Computed values

tetragonal FeMnRu4Ta2 in I4/mmm, #139; r2SCAN (remark: without LO-TO splitting); highest Γ-point phonon frequency: 269 1/cm
trigonal AsB3PSb in P3m1, #156; LAK; hole eff. mass (directional harmonic avg.): 0.259 mₑ
monoclinic CuS3ScSn in P2_1/m, #11; HSE06; m_e*: 0.57 mₑ
Ge3STe2 in Cm; LC-ωPBE; calculated minimum direct band gap: 4.598 eV
monoclinic AlBi4In3 in Pm, #6; optB88-vdW; calculated VBM–CBM gap: 0.00 eV
hexagonal IrZn2 in P-62m, #189; PBEsol; density of states N(E) averaged over approximately E_F ± 0.2 eV: 0.426 states/eV per atom
orthorhombic Au2KNaTe2 in Amm2, #38; HSE06; calculated minimum direct band gap: 2.672 eV; hole eff. mass (directional harmonic avg.): 0.653 mₑ
tetragonal Cl3Cs2IPb in I4mm, #107; r2SCAN; m_e*: 0.35 mₑ
orthorhombic AsLi4Na2Sb in Pmm2, #25; PBEsol; mass density: 2.769 g cm⁻³; average nearest-neighbor distance ⟨d_NN⟩: 2.733 Å; lattice constant a: 4.582 Å; cell length b: 6.131 Å; cell length c: 5.773 Å; average distance from the Na site to its 12 nearest neighbors: 3.204 Å
orthorhombic AgIrPt2 in Pmmm, #47; r2SCAN; bulk resistivity at room temperature: 22.5 μΩ·cm
cubic AsB4P3 in P-43m, #215; LDA; heat of formation: -0.34 eV atom⁻¹
chalcopyrite AgGaSe2 in I-42d; N12; average volume per atom: 24.6 Å^3/atom; vs measured: volume = 24.26 Å³/atom (diffraction)
rhombohedral CdNZr2 in R-3m, #166, at the lattice parameters of MgZr2N; HSE06; density of states N(E) averaged over approximately E_F ± 0.2 eV: 0.463 states/eV per atom; average electron speed at the Fermi level: 4.432 10⁵ m/s
triclinic F4SSe3Zn4 in P1, #1; r2SCAN+D3(BJ) (remark: doubtful: it includes the strain energy of another functional's geometry); mixing enthalpy with respect to C2 ZnSeF and C2 ZnSF: 1.827 meV/atom
Pb4ZnS3Se2 in R3m; HSE06; calculated minimum direct band gap: 1.237 eV
tetragonal CGeSi2 in I-42d, #122, under biaxial strain of -1.5% in the (001) plane; HSE06; calculated VBM–CBM gap: 1.29 eV
tetragonal Cu4MnSe4 in I-42m, #121; N12; density of states N(E) averaged over approximately E_F ± 0.2 eV: 0.351 states/eV per atom; spin polarization near E_F: 99.60 %; maximum spin magnetic moment on a single atom: 2.993 Bohr magnetons
rhombohedral HfIn2N2 in R-3m, #166; BEEF-vdW (remark: without LO-TO splitting); highest Γ-point phonon frequency: 565 1/cm
orthorhombic CoInSc2 in Cmmm, #65; PBEsol; mass density: 6.006 g cm⁻³; average nearest-neighbor distance ⟨d_NN⟩: 2.784 Å
orthorhombic MgO3Zn2 in Immm, #71; PET-OMAD-S (machine-learned potential); average volume per atom: 9.6 Å^3/atom
MgCdSSe in Pmm2; PET-OMAD-S (machine-learned potential); lattice thermal conductivity at room temperature, averaged over x, y and z: 6.891 W/m-K; κ_l,avg (300 K, no isotope scattering): 7.089 W/m-K
orthorhombic Ag5CuHf6 in Cmm2, #35; r2SCAN; wavenumber of the lowest-lying optical phonon at the Brillouin zone centre (negative if imaginary): 53.34 1/cm
Sr2Lu2AgAuS6 in Amm2; r2SCAN; relative permittivity ε_r (electronic contribution, averaged over directions): 6.138; polarization-averaged long-wavelength refractive index: 2.477
3R-zinc thioindate; HSE06+D3(BJ); calculated VBM–CBM gap: 1.18 eV; vs measured: optical gap = 2.99 eV (from a fit that assumes a direct allowed transition, at 91 K, by optical absorption, on a single crystal)